DFT results

Ba2RuInO6 (Fm-3m) ((111)-plane biaxial strain: +1%) was studied in DFT-HSE06 (remark: not the ground state), where its largest spin moment on one atom equals 1.835 μB, its energy relative to the unstrained cell equals 2.497 meV/atom and its mean in-plane stress, positive in tension equals 2.881 GPa.

Rb2VMnF6 (Fm-3m) was studied in DFT (LDA), where its largest spin moment on one atom equals 4.781 μB.

Within r2SCAN+rVV10, CuNiO2 (C2/m) (-1% biaxial strain in the (001) plane) (remark: doubtful) is found to have a largest spin moment on one atom of 1.542 μB, an energy relative to the unstrained cell of 1.780 meV/atom and a mean in-plane stress, positive in tension of -3.041 GPa.

Within DFT-HSE06, HfIrCo4 (F-43m) is found to have a largest spin moment on one atom of 2.121 μB.

NiSiO3 (nickel metasilicate) (R-3) (-0.75% uniaxial strain parallel to [0001]) was studied in PBEsol+U+SOC, where its largest spin moment on one atom equals 1.754 μB and its largest orbital moment on one atom, in size equals 0.172 μB.

Within AM05+U, CuCrO2 (cuprous chromite) (Cmcm) (3 GPa) is found to have a largest spin moment on one atom of 2.930 μB. In experiments on CuCrO2 (R-3m), the ordered moment is 2.8 μB (for Cr, give or take 0.2, the largest moment of an elliptical helix, at 5 K, by neutron diffraction, on a single crystal).

Within r2SCAN+rVV10, Rb2MoF4Br2 (I4/mmm) is found to have a largest spin moment on one atom of 1.196 μB.

Within WC, CaMo2O4 (I4_1/amd) is found to have a largest spin moment on one atom of 1.593 μB.